DFT-r2SCAN gives Hg4S3 (Pm-3n) a net spin moment of 0.00 Bohr magnetons per atom.
r²SCAN+rVV10 gives Mn2PtTe3I2 (P-3m1) a net spin moment of 0.00 Bohr magnetons per atom.
DFT-PBE predicts that CsZn2F5 (I41md) has a V/N of 18.3 A^3/atom.
As measured, CdCr2Se4 (Fd-3m) has a volume of 22.12 Å³/atom (diffraction). r²SCAN+rVV10 gives spinel CdCr2Se4 (Fd-3m) a V/N of 22.2 A^3/atom.